Calculated properties

Rb$_3$As$_5$O$_9$ [P31m], same cell size and shape as Cs$_3$As$_5$O$_9$ by LDA → calculated E$_g$^dir 2.897 eV
Ga$_2$PAs [P3m1] by PBEsol → calculated E$_g$^dir 0.815 eV [measured: GaP0.5As0.5 (alloy, F-43m): smallest direct gap = 2.04 eV (polycrystal, 1e+17 carriers per cm³, 300 K, electroreflectance)]
Pb3Hf2SnO9 [P4mm] by r2SCAN+rVV10 → calculated E$_g$^dir 3.054 eV
InSbSeTe$_2$, sheet by PW91 → calculated E$_g$^dir 0.885 eV
La2ScAlO6 [I4/m], +1% biaxial strain in the (100) plane by PBE → calculated E$_g$^dir 3.358 eV
beta-Sn3N4 [P63/m] by PBE → calculated E$_g$^dir 0.216 eV [measured: Sn3N4 (γ, spinel, Fd-3m): band gap = 1.6 eV (direct, approximate)]
alpha-PbO2-type tin(IV) oxide [Pbcn], pressurized to 8 GPa by LAK → calculated E$_g$^dir 2.519 eV [measured: SnO2 (Pbcn): band gap = 3.74 eV (film, optical transmission)]
Hg$_2$ZnTe$_3$ [C2], (100) biaxial strain, ε$_∥$ = +2%, ε$_⊥$ = 0 by PBE → calculated E$_g$^dir 0.857 eV